DFT results

Ta5Cr2 (space group R-3m) was studied in DFT (PBEsol), where its mean atomic volume equals 16 A^3/atom.
Within evGW@r2SCAN, InOBr (space group Pmmn) (on the lattice of TlOBr) is found to have a calculated energy gap of 4.2 eV.
Ga5Al3PSb7 (space group Pmm2) was studied in DFT (PBEsol) (remark: doubtful: the gap is so narrow that the bands may be inverted), where its hole eff. mass (directional harmonic avg.) equals 0.079 mₑ.
Within PET-OMat-S (machine-learned potential), white tin (Sn) (+1.2% uniaxial strain along [001]) is found to have a mean atomic volume of 29 A^3/atom. Measurements on unstrained Sn (I41/amd) find a volume of 27.06 Å³/atom (298 K, diffraction).
F (space group P21/c) was studied in rev-vdW-DF2, where its lattice parameter β (conventional cell) equals 120.8 degrees.
K4Pt2Te3Se (space group Cm) (+1.6% biaxial strain in the (100) plane, other dimensions held) was studied in TASK, where its calculated lowest direct band-gap energy E_dir equals 1.835 eV.
Ti5Co2 (space group C2/c) (at 5 GPa) was studied in DFT-LDA (remark: doubtful: the cell's symmetry or starting geometry may have kept it from a lower structure), where its density of states within about 0.4 eV of the Fermi energy equals 1.091 states/eV per atom.
Within optB88-vdW, Ta2IrAl5 (space group C2/m) is found to have a density of states within about 0.2 eV of the Fermi energy of 0.527 states/eV per atom.
Within vdW-DF-C09, Sn6Ge7C3 (space group Pm) is found to have a density of states within about 0.4 eV of the Fermi energy of 0.251 states/eV per atom.
CrPt2Ag (space group P4/mmm) was studied in PBEsol+SOC, where its density of states within about 0.4 eV of the Fermi energy equals 0.676 states/eV per atom, its maximum site-projected spin moment equals 2.258 μ_B and its magnitude of the largest atomic orbital magnetic moment equals 0.025 μ_B.
Within HLE17, Sn2SSeTe2 (space group P2) is found to have an optical absorption threshold at 10 per micron of 1.062 eV, a 589 nm reflectivity of 52.45 %, an index of refraction n for 589 nm light of 2.812, an optical extinction coefficient at a wavelength of 589 nm of 3.021, an index of refraction n for 193 nm light of 1.308 and an optical extinction coefficient at a wavelength of 193 nm of 1.772.
Within r2SCAN+D3(BJ), C3H3BrN2S3 (space group P21/m) (-1% biaxial strain in the (001) plane) is found to have a hole eff. mass (directional harmonic avg.) of 2.494 mₑ.
MgLa2ZrO6 (space group R-3) (+1.5% biaxial strain in the (0001) plane) was studied in HSE06 hybrid DFT, where its calculated lowest direct band-gap energy E_dir equals 5.893 eV, its optical transition energy (median) equals 10.13 eV, its strain-induced change in total energy equals 6.118 meV atom⁻¹ and its avg. in-plane stress (+ = tension) equals 5.218 GPa.
Within WC, Hf2ZrVO8 (space group P-42m) (remark: doubtful: it includes the strain energy of another functional's geometry) is found to have an enthalpy of formation of -3.4 eV per atom.
Within HSE06 hybrid DFT, Li3ClI2 (space group Imm2) is found to have a calculated lowest direct band-gap energy E_dir of 5.295 eV.
Within HSE06+D3, C10H34N4Rb2O22P4 (space group P-1) is found to have a calculated energy gap of 5.7 eV.